DFT results

With HISS, we obtain for the (100) surface of K2CdGeSe4 [I-4] (7.5 Å film) a calculated E_gap of 2.74 eV.
Calculations on the (100) surface plane of Au8Co [No. 139] (d_slab = 17.4 Å) with r2SCAN+rVV10 (remark: not the ground state) yield a calculated E_gap of 0.00 eV.
With r2SCAN meta-GGA, we obtain for the (11-20) surface of CsIF6 [R-3] (4.1 Å film) a calculated E_gap of 4.20 eV.
Calculations on KRhF6 [R-3m] with HSE06 hybrid DFT yield a calculated E_gap of 1.90 eV.
With r2SCAN+SOC, we obtain for CuGaLa [No. 189] a calculated E_gap of 0.00 eV.
With HISS+SOC, we obtain for the (010) surface plane of ordered BeHg0.5Zn0.5Se2 [No. 8] (d_slab = 3.9 Å) a calculated E_gap of 3.83 eV.
Calculations on the (10-10) surface plane of CuRh3Ti2 [No. 164] (d_slab = 11.1 Å) with SOGGA yield a calculated E_gap of 0.00 eV.
Calculations on the (001) surface plane of ordered Si0.5Sn0.5 [No. 58] (10.6-Å-thick slab passivated with hydrogen) with HSE06 hybrid DFT yield a calculated E_gap of 1.73 eV.
Calculations on Ga3In3P4Sb2 [No. 8] with HSE06 hybrid DFT yield a calculated E_gap of 0.70 eV.
With HSE06 hybrid DFT, we obtain for MgRh2Zn2 [P4/mbm] a calculated E_gap of 0.00 eV.
Calculations on Ba8Fe3GaSe4 [No. 8] with DFT (PBEsol) yield a calculated E_gap of 0.00 eV.
Calculations on GeO6Pd2 [No. 12] with r2SCAN+D3(BJ) yield a calculated E_gap of 1.54 eV.
With DFT-LDA, we obtain for BaSrZnAl [R3m] a calculated E_gap of 0.00 eV.
Calculations on ordered ZnAs1.25P0.75 [No. 1] with GW (G0W0@r2SCAN) yield a calculated E_gap of 1.94 eV.
Calculations on Ca2AlGaAs2O2 [Cm] with r2SCAN+D3(BJ) yield a calculated E_gap of 2.03 eV.
In the lab, P2SrZn2 (P-3m1) shows a band gap of 1.7 eV (powder, diffuse reflectance). Calculations on P2SrZn2 [No. 139] with DFT (PBEsol) yield a calculated E_gap of 0.00 eV.
With DFT-LDA, we obtain for ordered In0.5Al0.5As0.5Sb0.5 [No. 160] a calculated E_gap of 0.00 eV.
Calculations on ScY2Zn [No. 99] with HSE06 hybrid DFT yield a calculated E_gap of 0.00 eV.
Calculations on the (11-20) surface plane of Ga4NP3 [No. 156] (d_slab = 7.4 Å) with HSE06 hybrid DFT yield a calculated E_gap of 2.29 eV.
Calculations on the (110) surface of TiPdSi [Pnma] (4.8 Å film) with HSE06 hybrid DFT yield a calculated E_gap of 0.00 eV.
When bulk SrTiO3 (cubic perovskite, Pm-3m) is measured, the band gap is 3.2 eV. With HSE06 hybrid DFT, we obtain for the (11-20) surface plane of strontium titanium oxide [No. 148] (d_slab = 5.4 Å) a calculated E_gap of 5.15 eV.
Calculations on a film with its surfaces parallel to the (11-20) planes of Au2BaMg (thickness ≈ 14 Å, indices referred to the ordered cell, Pd substituted for the outermost Au) with HSE06 hybrid DFT yield a calculated E_gap of 0.00 eV.
Calculations on InPt2Pu2 [No. 127] with HSE03 (remark: not the ground state) yield a calculated E_gap of 0.00 eV.
Calculations on the (110) surface of PtAu3 [P4/mmm] (8.1 Å film) with HSE06 hybrid DFT yield a calculated E_gap of 0.00 eV.